Computed values

Q: What does DFT (PBE) give for TaNb4C5 (P-6m2)?
A: The density is 8.757 g cm⁻³, the average distance from each atom to its closest neighbor is 2.273 Å, the unit-cell parameter a is 3.054 Å, the c-axis lattice parameter is 14.38 Å and the mean distance between the carbon site and the 6 closest atoms is 2.275 Å.

Task: estimate the AM05 result for rock-salt ZrN (Fm-3m).
Answer: near-Fermi-level density of states (DOS, window half-width ≈ 0.2 eV) 0.326 states/eV per atom and ⟨v_F⟩ 10.37 10⁵ m/s

Q: What does DFT (PBE) give for SnGe (P63mc)?
A: The volume is 30 A^3/atom.

Task: estimate the DFT (PBEsol) result for TaCrSiC (P-3m1) (at 15 GPa).
Answer: volume 11 A^3/atom

Q: What does DFT (PBE) give for a 2D slab of bismuth telluride (Bi2Te3) (-0.5% biaxial strain in its plane)?
A: The electron affinity is 4.4 eV.

Q: What does DFT (LDA) give for tetragonal Zn3S2Se (I-4m2) (-1.5% biaxial strain in the (001) plane)?
A: The harmonic average of the effective mass of holes over crystal directions is 0.296 m₀, the E_strain is 2.728 meV per atom and the mean biaxial stress (tension positive) is -1.508 GPa.

Q: What does WC give for a sheet of MoSeTe (remark: doubtful)?
A: The ionisation energy is 5.5 eV.

Task: estimate the DFT (PBE) result for monoclinic Er-Mn-Ag compound ErMn6Ag6 (C2/m).
Answer: volume 17 A^3/atom

Q: What does MACE-MPA-0 (machine-learned potential) give for Ba2InSbO6 (R-3)?
A: The ΔH_f is -2.3 eV per atom.

Q: What does DFT (PBEsol) give for Heusler FeCo2In (Fm-3m) (at 9 GPa) (remark: without LO-TO splitting)?
A: The highest-frequency Γ mode without LO–TO splitting is 266 cm⁻¹.

Q: What does MACE-MPA-0 (machine-learned potential) give for rhombohedral TiSi4C5 (R3m) (+2.4% biaxial strain in the (11-20) plane)?
A: The E_strain is 15.21 meV per atom and the mean biaxial stress (tension positive) is 8.780 GPa.

Task: estimate the DFT (PBE) result for 4H-ZnS (-0.8% biaxial strain in the (0001) plane) (remark: without LO-TO splitting).
Answer: highest-frequency Γ mode without LO–TO splitting 327 cm⁻¹
Experiment gives unstrained ZnS (F-43m) a highest zone-centre phonon of 277 cm⁻¹ (Raman scattering at room temperature).

Q: What does EAM (force field) give for tetragonal Pd-Au-Pb compound PdAuPb4 (I422) (+2.4% biaxial strain in the (001) plane) (remark: doubtful: it relaxed to a cell whose proportions differ from the given one's by over 8%)?
A: The E_strain is 5.311 meV per atom and the mean biaxial stress (tension positive) is 1.376 GPa.

Task: estimate the PET-OMat-S (machine-learned potential) result for Pb2CdSeTe2 (P-3m1) (remark: without LO-TO splitting).
Answer: highest-frequency Γ mode without LO–TO splitting 129 cm⁻¹

Q: What does DFT (r2SCAN) give for Al6N5Sb (Cm)?
A: The volume is 14 A^3/atom.

Q: What does optB86b-vdW give for rhombohedral Mg2Hg3S4Se (R3m)?
A: The CBM effective mass is 0.06 m₀.

Task: estimate the SevenNet-0 (machine-learned potential) result for cubic yttrium gallium nitride (YGa3N4) (Pm-3m) (on the lattice of ScGa3N4).
Answer: G_VRH 133.7 GPa, E_Hill 354.4 GPa, elastic constant C11 611.1 GPa, elastic constant C12 202.6 GPa, elastic constant C44 100.0 GPa and VRH Poisson's ratio 0.326

Q: What does DFT (PBEsol) give for cubic sodium indium fluoride (Na3InF6) (Fm-3m) (at 10 GPa)?
A: The lowest zone-center optical phonon frequency (negative if imaginary) is -174.9 cm⁻¹.

Q: What does CHGNet 0.3.0 (machine-learned potential) give for zinc-blende InAs (-1.2% biaxial strain in the (111) plane)?
A: The lowest zone-center optical phonon frequency (negative if imaginary) is 120.6 cm⁻¹.

Q: What does PBE+D3(BJ) give for trigonal NbMoS3Se (P3m1) (+3.6% biaxial strain in the (0001) plane)?
A: The volume is 20 A^3/atom.

Q: What does DFT (LDA) give for tetragonal indium aluminum phosphide (InAlP2) (P-4m2)?
A: The CBM effective mass is 0.24 m₀.

Q: What does DFT (PBEsol) give for hcp Cu?
A: The volume is 11 A^3/atom.
Experiment gives Cu (Fm-3m) a volume of 11.81 Å³/atom (diffraction).

Task: estimate the DFT (PBE) result for Cu2AuAl (Fm-3m) (at 2.5 GPa).
Answer: lowest zone-center optical phonon frequency (negative if imaginary) 150.2 cm⁻¹

Task: estimate the DFT (PBEsol) result for tetragonal In2AsSb (P-4m2) (remark: doubtful).
Answer: elastic constant C44 28.49 GPa, VRH Poisson's ratio 0.311, calculated Vickers hardness (empirical relation) 3.161 GPa, longitudinal wave speed c_L in a polycrystal 3.679 km/s, transverse acoustic velocity v_T in polycrystalline form 1.926 km/s and Debye temperature from elastic wave velocities 203.4 K

Q: What does MACE-MPA-0 (machine-learned potential) give for LaYTe3 (P3m1)?
A: The ΔH_f is -1.4 eV per atom.

Q: What does PET-MAD-S 1.6 (machine-learned potential) give for orthorhombic Ga4PAs3 (Pmm2)?
A: The Debye temperature from elastic wave velocities is 341.4 K.

Q: What does r²SCAN+rVV10 give for rock-salt NaBr (Fm-3m) (-1.2% biaxial strain in the (001) plane)?
A: The E_strain is 1.727 meV per atom and the mean biaxial stress (tension positive) is -0.774 GPa.

Q: What does DFT (PBE) give for rhombohedral gallium scandium oxide (GaScO3) (R3c) (-0.8% uniaxial strain along [11-20]) (remark: doubtful)?
A: The harmonic average of the effective mass of holes over crystal directions is 2.027 m₀.

Q: What does HSE06@PBE give for tetragonal LaOF (-3.6% uniaxial strain along [110], other dimensions held)?
A: The theoretical minimum direct band gap is 7.071 eV.

Task: estimate the DFT (PBEsol) result for tetragonal lead iodide (PbI2) (P42/mnm).
Answer: theoretical minimum direct band gap 2.112 eV
As measured, PbI2 (hexagonal, P-3m1) has a band gap of 2.3 eV (300 K, direct).

Task: estimate the DFT (LDA) result for diamond-cubic Ge (remark: doubtful).
Answer: near-Fermi-level density of states (DOS, window half-width ≈ 0.2 eV) 0.017 states/eV per atom

Q: What does DFT (PBEsol) give for Pt2ZnCoO4 (P2/m) (-3% biaxial strain in the (100) plane)?
A: The volume is 10 A^3/atom.